At the GGA-PBEsol level, B2 CuZr shows an electronic DOS in a window of about ±0.2 eV centered on the Fermi energy of 1.319 states/eV per atom, a mean Fermi speed of 3.099 10⁵ m/s, a spin polarization near the Fermi level of -3.99 % and a relative energy E_rel (reference: Cm structure) of 36.69 meV atom⁻¹.
According to r²SCAN, tetragonal Co2ZrPt2 in I4/mmm, #139 (remark: doubtful: it includes the strain energy of another functional's geometry) has a formation enthalpy of -0.40 eV per atom.
At the GGA-PBE level, IrNiCu2 in Cm shows a mean atomic volume of 12.6 Å³ per atom.
According to RPBE, cubic RuCuAl in F-43m, #216 (remark: without LO-TO splitting) has a highest optical phonon frequency at Γ of 271 1/cm.
According to rSCAN, tetragonal AgBS2 in I-42d, #122 has a calculated VBM–CBM gap of 2.38 eV.
At the PET-OMAD-S (machine-learned potential) level, tetragonal Mg2CdBiCl3 in P4/mmm, #123 shows a c44 of 18.62 GPa.
According to TPSS, bcc titanium has an electronic DOS in a window of about ±0.2 eV centered on the Fermi energy of 2.154 states/eV per atom, a mean Fermi speed of 3.093 10⁵ m/s, a direction-averaged Drude plasma frequency of 6.168 eV and a direction-averaged ρλ of 4.570 10⁻¹⁶ Ω m². In the lab, Ti (P63/mmc) shows a plasma energy of 2.52 eV (Drude fit by eye to infrared optical constants).
According to vdW-DF2, SiO2 in Pna21 has a CBM effective mass of 0.55 m₀. When SiO2 (amorphous) is measured, the electron mass is 0.5 m_e (film, tunnelling effective mass, thermally grown thin oxide, Fowler-Nordheim tunnelling).
At the GGA-PBE level, Y2ScNbO7 in Cm (+2.4% biaxial strain in the (010) plane, other dimensions held) shows an elastic strain energy of 14.17 meV atom⁻¹ and an average in-plane stress (tensile positive) of 5.887 GPa.
At the GGA-PBE level, tetragonal PtCdPb in P-42m, #111 shows a mean atomic volume of 24.3 Å³ per atom.
At the GGA-PBE level, a 2D slab of SrHfTe6 (biaxially strained in plane by +1%) shows an electronic DOS in a window of about ±0.2 eV centered on the Fermi energy of 0.389 states/eV per atom.
According to GGA-PBE, tetragonal In3SbP2 in I-4m2, #119 ((110) in-plane biaxial strain of -0.5%) has a mean atomic volume of 29.5 Å³ per atom.
According to AM05, monoclinic ZrTi7N8 in P2/m, #10 (uniaxial [001] strain of +3.6%, laterally clamped) has a calculated VBM–CBM gap of 0.00 eV.
According to rev-vdW-DF2, orthorhombic InAlBN3 in Cmcm, #63 has a formation enthalpy of -0.43 eV per atom.
At the GW (G0W0 from LDA) level, trigonal CdBe2N2 in P-3m1, #164 (with the lattice vectors of MgBe2N2) shows a calculated direct gap E_g,dir of 5.378 eV.
At the PET-OMat-S (machine-learned potential) level, rhombohedral CdHgTe2 in R3m, #160 shows a mean atomic volume of 36.7 Å³ per atom.
According to PET-OMat-S (machine-learned potential), KTlTeCl6 in P42/mmc has a formation enthalpy of -1.23 eV per atom.
At the WC level, W2Si3 in Fmmm shows a calculated VBM–CBM gap of 0.00 eV.
At the r²SCAN level, CdB4Si in Pmmm shows a lattice parameter a of 3.083 angstrom, a cell parameter along the b axis of 3.706 angstrom, a c-axis lattice parameter of 5.353 angstrom, a crystallographic density D_x of 4.988 g cm⁻³ and a mean NN distance of 2.024 angstrom.
According to LDA, tetragonal zinc tin arsenide (ZnSnAs2) in P-4m2, #115 has a G_VRH of 32.09 GPa, a VRH-averaged elastic modulus E of 82.62 GPa, a relative energy E_rel (reference: I-42d structure) of 4.95 meV atom⁻¹, a Poisson's ratio (Voigt–Reuss–Hill average) of 0.287, a v_L (polycrystal) of 4.393 km/s and a transverse wave speed c_T in a polycrystalline solid of 2.401 km/s. When ZnSnAs2 (I-42d) is measured, the Young's modulus is 97.7 GPa and the transverse speed of sound is 2.49 km/s.
At the GGA-PBE level, monoclinic Zr2BiAs3S12 in Pm, #6 shows a formation enthalpy of -0.43 eV per atom.
At the rSCAN level, trigonal Nb2W2Se5Te3 in P3m1, #156 shows an electronic DOS in a window of about ±0.4 eV centered on the Fermi energy of 0.411 states/eV per atom.
According to GGA-PBE, orthorhombic W2MoO9 in Cmmm, #65 (strained +0.75% in shear between [100] and [010]) has an elastic strain energy of 0.655 meV atom⁻¹ and a shearing stress of 1.996 GPa.
According to GGA-PBE, BaHfO2F2 in R3m has a mean atomic volume of 15.0 Å³ per atom.